DFT results

Experiment gives SiC (P63mc) a band gap of 3.2 eV (2H).
Q: What does PBE0 give for 2H-SiC [P63mc]?
A: The calculated max. energy gap near EF is 3.933 eV and the calculated electronic gap between occupied and empty levels is 3.933 eV.

Task: estimate the hybrid DFT (HSE06) result for the point defect Zrᵢ× in tetragonal ordered Hf₀.₅Zr₀.₅O₂ [P4̄m2] (cell size N_atoms = 24).
Answer: calculated max. energy gap near EF 2.835 eV and calculated electronic gap between occupied and empty levels 1.654 eV

Experiment gives unstrained LiCl (rock salt, Fm-3m) a band gap of 9.4 eV (mostly low-temperature values).
Q: What does HSE06@PBE give for orthorhombic lithium chloride [Immm] ((110) biaxial strain, ε∥ = +1.6%)?
A: The calculated max. energy gap near EF is 7.647 eV and the calculated electronic gap between occupied and empty levels is 7.647 eV.

Experiment gives Mg0.5Zn0.5O (alloy, P63mc) a band gap of 4.5 eV (film).
Q: What does DFT (PBE) give for the point defect F(O) in rhombohedral ordered Mg₀.₅Zn₀.₅O [R3̄m] (1 out of 14)?
A: The calculated max. energy gap near EF is 2.265 eV and the calculated electronic gap between occupied and empty levels is 0.000 eV.